Computed values

According to DFT-PBEsol, WAs in I4_1md has a volume of 16.0 Å³/atom. According to PET-OMAD-S (machine-learned potential), B2Al3N4P in I-4m2 has an elastic constant C44 of 163.0 GPa, a Poisson's ratio (Hill average) of 0.233, a Vickers hardness (empirical estimate) of 19.54 GPa, a longitudinal speed of sound in a polycrystal of 10.76 km/s, a transverse speed of sound in a polycrystal of 6.350 km/s and an elastic Debye temperature of 978.6 K. At the DFT-PBEsol level, Cr3GaN in Cmcm (remark: doubtful) shows a density of 7.353 g/cm³, a mean distance to the nearest neighbour of 2.035 Å, a lattice constant a of 2.804 Å, a lattice constant b of 10.01 Å, a lattice constant c of 7.718 Å and a mean distance from the Cr site to its 2 nearest neighbours of 1.918 Å. According to SevenNet-0 (machine-learned potential), HfAl2F8 in C2/m (+2% biaxial strain in the (010) plane) has an energy relative to the unstrained cell of 4.420 meV/atom and a mean in-plane stress, positive in tension of 2.465 GPa. According to DFT (LDA), GeGaPSe in P3m1 has a formation energy of -0.25 eV/atom. At the DFT (r2SCAN) level, Ni5PbSi in P4/mmm shows a density of 9.779 g/cm³, a mean distance to the nearest neighbour of 2.380 Å, a lattice constant a of 3.746 Å, a lattice constant c of 6.399 Å and a mean distance from the Pb site to its 12 nearest neighbours of 2.667 Å. According to WC, V2CoNiSi2 in P-4m2 (+1% biaxial strain in the (001) plane) (remark: doubtful) has a net magnetic moment of 0.06 μB/atom. At the rVV10 level, C16H11BrO in P2_1/c (at 0.5 GPa) shows a volume of 9.9 Å³/atom. When C16H11BrO (P21/c) at ambient pressure is measured, the volume is 10.64 Å³/atom (153 K, diffraction). According to rMS-RPBEl, FeSnPb in Ima2 (no spin) has a density of states within about 0.4 eV of the Fermi level of 1.233 states/eV per atom. At the DFT (r2SCAN) level, La3RuGa2Zn3 in P-62m shows a density of 7.167 g/cm³, a mean distance to the nearest neighbour of 2.709 Å, a lattice constant a of 6.952 Å, a lattice constant c of 4.724 Å and a mean distance from the La site to its 15 nearest neighbours of 3.393 Å. According to SOGGA, CaAuLi3 in I4mm has a density of states within about 0.2 eV of the Fermi level of 0.515 states/eV per atom. At the DFT-PBEsol level, NiMoF6 in R-3 shows a shear modulus (Hill average) of 26.78 GPa, a Young's modulus (Hill average) of 62.72 GPa, an elastic constant C11 of 56.42 GPa, an elastic constant C12 of -0.42 GPa, an elastic constant C13 of 29.94 GPa and an elastic constant C33 of 89.28 GPa. According to HSE06+D3(BJ), C4H3Cl2NS in P2_1/c (at 3 GPa) has a computed smallest direct gap of 3.902 eV and a hole mass (harmonic mean over directions) of 1.863 m_e. At the mBEEF level, Sn4Se3Te in Cmmm (+2.4% biaxial strain in the (010) plane) shows an energy relative to the unstrained cell of 12.04 meV/atom and a mean in-plane stress, positive in tension of 2.889 GPa. At the hybrid DFT (HSE06) level, Ca2TiSnPN3 in Pm (+1.2% biaxial strain in the (001) plane) shows a lattice constant a of 6.229 Å, a lattice constant b of 3.328 Å, a lattice constant c of 6.215 Å, a density of 4.417 g/cm³, a mean distance to the nearest neighbour of 2.188 Å and a shortest distance from Ca to its first shell of neighbours of 2.404 Å. At the HSE06+D3 level, C6H6INO in P2_1 shows a lattice constant a of 4.205 Å, a lattice constant b of 8.991 Å, a lattice constant c of 9.301 Å, a density of 2.220 g/cm³, a mean distance to the nearest neighbour of 1.192 Å and a β of the conventional cell of 88.69 °. At the PET-OMAD-S (machine-learned potential) level, Sc2Al3InN6 in P1 shows a volume of 12.4 Å³/atom. According to hybrid DFT (HSE06), Zr6Co4AgAu in I4/mmm (-0.5% uniaxial strain along [001]) has a density of states within about 0.4 eV of the Fermi level of 0.818 states/eV per atom. At the DFT-PBEsol level, Cu2HgSnS4 in I-42m shows a formation energy of -0.35 eV/atom. According to HISS, La4Zn3 in R-3 has a density of states within about 0.4 eV of the Fermi level of 0.915 states/eV per atom. At the rVV10 level, C10H4N2S2 in P-1 (+1% biaxial strain in the (010) plane, other dimensions held) shows a hole mass (harmonic mean over directions) of 1.867 m_e, an energy relative to the unstrained cell of 0.241 meV/atom and a mean in-plane stress, positive in tension of 0.302 GPa. According to r²SCAN+D3(BJ)-ATM, CdSbS2Cl in C2/m has a mean electron effective mass of 0.39 m_e. At the HSEsol level, Bi-IV in Cmce (-3% uniaxial strain along [010]) (remark: doubtful) shows an energy relative to the unstrained cell of 4.790 meV/atom. At the MS1 level, HfPd2NiGe2 in P-4m2 (remark: doubtful: it includes the strain energy of another functional's geometry) shows a formation energy of -0.39 eV/atom.